Calculated properties

Calculations on chalcopyrite copper gallium diselenide with MS2 yield a lattice constant a of 5.592 Å and a lattice constant c of 11.088 Å. As measured, CuGaSe2 (I-42d) has a = 5.61 Å (298 K).

With vdW-DF2, we obtain for hcp gadolinium (P6<sub>3</sub>/mmc, hexagonal) a volume of 34.9 Å³ per atom. As measured, it has a volume of 33.10 Å³/atom (diffraction).

Calculations on chalcopyrite silver aluminium selenide with PBE yield a calculated least direct gap of 1.10 eV. In experiments on it, the band gap is 2.5 eV.

Calculations on cubic lanthanum dihydride with PBEsol yield a magnetic moment of 0.00 μB per atom.

Calculations on orthorhombic F1 O5 Pb1 Se1 V1 (Pbca, orthorhombic) with rev-vdW-DF2 yield a formation energy of -1.81 eV per atom.

With HSE06, we obtain for PbCl2-type stannous chloride (using the r2SCAN-rVV10 relaxed structure) a calculated band gap of 3.91 eV. Experiment gives it a band gap of 3.9 eV (300 K, diffuse reflectance).

With r2SCAN with independent particles and r2SCAN's gap, at long wavelengths, we obtain for X2-YSO (C2/c, monoclinic) (r²SCAN-relaxed geometry) a refractive index of 1.83 and a birefringence of 0.0262. In experiments on it, the refractive index is 1.8 (monoclinic C, single crystal).

Calculations on scheelite-type lead molybdate with r2SCAN0 (remark: the highest of several in any direction) yield a LO phonon at Γ of 939 cm⁻¹.

With HSE06+D3, we obtain for khatyrkite (copper dialuminide) a formation energy of -0.13 eV per atom. As measured, it has a formation enthalpy of -40.2 kJ/mol (θ).

Calculations on monoclinic Cl2 Nb1 S2 (C2/m, monoclinic) with r2SCAN0 yield a lattice constant a of 6.299 Å, a lattice constant b of 11.059 Å, a lattice constant c of 7.043 Å and a cell angle β of 110.86 degrees. When it is measured, a = 6.278, b = 11.091, c = 6.693 Å (crystal structure determination, on the paper's own axes).

With vdW-DF2, we obtain for tetragonal Ce1 K2 O8 P2 (I4<sub>1</sub>/amd, tetragonal) a lattice constant a of 6.991 Å and a lattice constant c of 18.063 Å. Experiment gives Ce1 K2 O8 P2 (I41/amd) a = 7.032, c = 16.68 Å (diffraction).

With vdW-DF-cx, we obtain for cubic cobalt(II) oxide (Fm-3m, cubic) a calculated band gap of 0.00 eV.

Calculations on alpha-tellurium dioxide with r2SCAN0 yield a formation energy of -0.99 eV per atom. In experiments on it, the formation enthalpy is -77.58 kcal/mol (291 K).

With HSEsol, we obtain for antifluorite Mg2Sn (Fm-3m) an isotropic shear modulus of 35.6 GPa, an isotropic Young's modulus of 85.5 GPa, an isotropic Poisson's ratio of 0.200, an elastic constant C11 of 89.2 GPa, an elastic constant C12 of 26.8 GPa and an elastic constant C13 of 26.8 GPa. As measured, it has a shear modulus of 34.2 GPa (single crystal, isotropic average of measured single-crystal elastic constants), a C11 of 82.4 GPa (300 K) and a C12 of 20.8 GPa (300 K).

Calculations on Ag2CrO4 (Pnma) with RPBE (remark: it relaxed far from the starting structure) yield a lattice constant a of 12.989 Å, a lattice constant b of 7.194 Å and a lattice constant c of 6.358 Å. Measurements on Ag2CrO4 (Pnma) find a = 10.065, b = 7.013, c = 5.538 Å (powder X-ray diffraction, on the paper's own axes).

Calculations on KB3O5 (P21/c) with r2SCAN yield a calculated band gap of 5.88 eV.